Calculated properties

PET-OMat-S (machine-learned potential) run on Zr3Mn2Cu (space group Cmmm) finished: B_0 = 120 GPa
HSE06 run on MoRuIrO6 (space group P-3m1), P-3m1 order with 0% unlike pairs finished: maximum spin magnetic moment on a single atom = 1.815 μ_B
PBEsol run on Zr5As4 (space group P63/mcm) finished: computed E_gap = 0.00 eV
r²SCAN+rVV10 run on 1T-NbSe2 (space group P-3m1), +1.2% uniaxial strain along [11-20] finished: V/N = 22.2 Å³ per atom; vs measured: unstrained NbSe2 (P-6m2): volume = 22.24 Å³/atom (diffraction)
PBEsol run on TiCoCu (space group P4/nmm) finished: V/N = 12.4 Å³ per atom
PBEsol run on Ag3CrH6 (space group C2/m) finished: Ag-site bond distance averaged over the first neighbor shell = 2.044 Å
PBEsol run on CoNi2Cd (space group P4/mmm) finished: lowest zone-center optical phonon frequency (negative if imaginary) = 109.7 cm^-1
PBEsol+DMFT run on KTiTe2 (space group R3m) finished: maximum long-time d-shell magnetic moment in the paramagnetic phase = 0.768 μ_B, maximum equal-time d-shell moment = 1.662 μ_B, quasiparticle mass enhancement factor m*/m_b = 1.813
HISS run on Ni8Mg (space group I4/mmm) finished: density of states within about 0.2 eV of the Fermi energy = 0.246 states/eV per atom, spin polarization around the Fermi energy = -10.58 %, maximum spin magnetic moment on a single atom = 0.940 μ_B
SevenNet-0 (machine-learned potential) run on LaY2O4 (space group Cmcm) finished: V/N = 15.2 Å³ per atom
SevenNet-0 (machine-learned potential) run on WCo2Al3 (space group P4/mmm) (remark: doubtful: it relaxed to a cell whose proportions differ from the given one's by over 8%) finished: Hill-averaged shear modulus G_H = 56.47 GPa, aggregate Young's modulus Y (VRH) = 155.3 GPa, C11 = 258.2 GPa, C12 = 181.4 GPa, C13 = 191.8 GPa, C33 = 225.7 GPa
r2SCAN run on RbBiS2 (space group R3m) finished: computed direct gap E_g,dir = 2.016 eV
r2SCAN run on Fe2IrRh3Pt3 (space group Cm), +1% biaxial strain in the (010) plane (remark: not the ground state) finished: net spin moment = 0.94 μB per atom
PBEsol run on Hf2Zr2CN3 (space group P3m1), +3% biaxial strain in the (0001) plane finished: computed E_gap = 0.00 eV
r2SCAN run on Bi2Te3O10 (space group C2/c), -0.75% biaxial strain in the (001) plane finished: computed direct gap E_g,dir = 3.124 eV
PBEsol+DMFT run on Mn3Fe2Co2 (space group Fmmm) finished: maximum long-time d-shell magnetic moment in the paramagnetic phase = 3.341 μ_B, maximum equal-time d-shell moment = 3.555 μ_B
HSE06 run on MgZn5SeTe5 (space group P3m1) (remark: doubtful: it includes the strain energy of another functional's geometry) finished: enthalpy of formation = -0.74 eV atom⁻¹
PBEsol run on double perovskite LiLa2RuO6, +1% uniaxial strain along [100] finished: maximum spin magnetic moment on a single atom = 1.866 μ_B, energy difference ΔE with respect to the unstrained lattice = 0.456 meV/atom, σ_uniaxial (tensile > 0) = 1.348 GPa; vs measured: unstrained LiLa2RuO6 (P21/c): ordered moment = 2.2 μB (for Ru, give or take 0.2, by neutron diffraction)
BLYP run on La2Ir3RhGe4 (space group P-4m2), at 5 GPa finished: computed E_gap = 0.00 eV
r2SCAN run on La2Hf2O7 (lanthanum hafnium oxide) (space group P21), on the lattice of La2Ti2O7 finished: static dielectric constant κ = 21.9; vs measured: La2Hf2O7 (pyrochlore, Fd-3m): static permittivity = 22 (298 K, approximate, 25 nm epitaxial film on Si(001), high frequency, C-V accumulation capacitance)
PBEsol+DMFT run on NbSiSe (space group P4/nmm) finished: computed E_gap = 0.00 eV
PBEsol run on Hf3NbO8 (space group Cmmm), -2% uniaxial strain along [001] finished: V/N = 10.5 Å³ per atom
HSE06+D3 run on C18H22Al2O4Se2 (space group P-1), at 3 GPa finished: computed direct gap E_g,dir = 4.590 eV
MACE-MPA-0 (machine-learned potential) run on Cs4CdZnPb2 (space group C2/m) finished: enthalpy of formation = -0.11 eV atom⁻¹